| Crystal | Space group | System | Functional | Calculated band gap [eV] | measured |
|---|---|---|---|---|---|
| AlAsSiSe | P3m1 | - | HSE06+D3 | 1.70 | - |
| BaSr2Cu3O6 | C2/m | - | TM | 0.00 | - |
| rhombohedral cesium potassium gold antimonide (Cs3K2AuSb2) | R-3m, rhombohedral | - | rVV10 | 0.88 | - |
| CuTl3Sb2Te2 | P-4m2 | - | HSE06 hybrid DFT | 0.00 | - |
| tetragonal tin niobium telluride (Sn2NbTe2) | I4/mmm, tetragonal | - | rVV10 | 0.00 | - |
| tetragonal NbPt intermetallic | P4/mmm, tetragonal | - | LDA (VWN) | 0.00 | NbPt (phase not stated): band gap 0 eV (a metal, no gap) |
| tetragonal CaHN | I4mm, tetragonal | - | PBE0 | 4.19 | - |
| monoclinic PbCO2Cl | C2/m, monoclinic | +1% biaxial strain in the (010) plane | MN15 | 6.18 | - |
| cubic ZrGa7 intermetallic | Fm-3m, cubic | - | HSEsol | 0.00 | - |
| tetragonal RbMg4P2As | P4/mmm, tetragonal | - | r2SCAN+D3(BJ) | 1.47 | - |
| tetragonal Sr2Au intermetallic | I4/mcm, tetragonal | - | HSE06 hybrid DFT | 0.00 | - |
| triclinic GaBrI2 | P-1, triclinic | at 2 GPa | HSE06+D3 | 2.77 | - |
| cubic tantalum(IV) carbide | - | +1.6% biaxial strain in the (110) plane, other dimensions held | HSE03+SOC | 0.00 | - |
| orthorhombic TiRh5 intermetallic | Cmmm, orthorhombic | -2% uniaxial strain along [001] | HISS | 0.00 | - |
| tetragonal Ta2Ti intermetallic | I4/mmm, tetragonal | - | MS-PBEl | 0.00 | - |
| monoclinic CaOBr | C2/m, monoclinic | - | HSE06 hybrid DFT | 4.80 | - |
| SrLiCu2 | R-3m | - | WC | 0.00 | - |
| Sc2AlP | Cmcm | - | HISS | 0.00 | - |
| cubic Hf3Sn intermetallic | Pm-3m, cubic | on the lattice of Ti3Sn | rSCAN | 0.00 | - |
| orthorhombic YNi3Al2 intermetallic | Cmmm, orthorhombic | - | HISS | 0.00 | - |
| wolframite-type scandium orthotantalate | P2/c, monoclinic | +2% uniaxial strain along [100] | AM05 | 4.06 | - |
| cubic ordered Mg0.75Zn0.25O | P-43m, cubic | at 4 GPa | HSE06 hybrid DFT | 4.48 | - |
| orthorhombic TaNb2Hg6In3 intermetallic | Cmmm, orthorhombic | on the lattice of TaNb2Au6In3 | HSE06 hybrid DFT | 0.00 | - |
| tetragonal B2NP | I-42d, tetragonal | +2% uniaxial strain along [100], other dimensions held | GLLB-SC | 3.41 | - |
| trigonal cesium cadmium thallium chloride (CsCdTlCl6) | P312, trigonal | - | rev-vdW-DF2 | 2.27 | - |
| tetragonal AuBiOTe | P4/nmm, tetragonal | on the lattice of AgBiOTe | HISS+SOC | 0.32 | - |
| rhombohedral germanium(IV) selenide | R-3m, rhombohedral | on the lattice of HfSe2 | rVV10 | 0.00 | unstrained GeSe2 (amorphous): optical gap 2.1 eV (298 K) |
| BaAuP | P63/mmc | - | HSE06 hybrid DFT | 0.00 | - |
| monoclinic antimony sesquioxide | P2_1/c, monoclinic | -1.2% biaxial strain in the (010) plane | DD-RSH-CAM | 3.81 | unstrained Sb2O3 (Fd-3m): optical gap 4.0 eV (roughly, for indirect transitions, at an unstated temperature, by optical measurements) |
| tetragonal ordered Ge0.9Si0.1 | I-4, tetragonal | - | r2SCAN+SOC | 0.49 | - |
| tetragonal dimanganese phosphide | I4/mcm, tetragonal | - | MS-PBEl | 0.00 | Mn2P (P-62m): band gap 0 eV (a metal, no gap) |
| trigonal Ga3AlN3As | P3m1, trigonal | - | DFT (PBEsol) | 0.00 | - |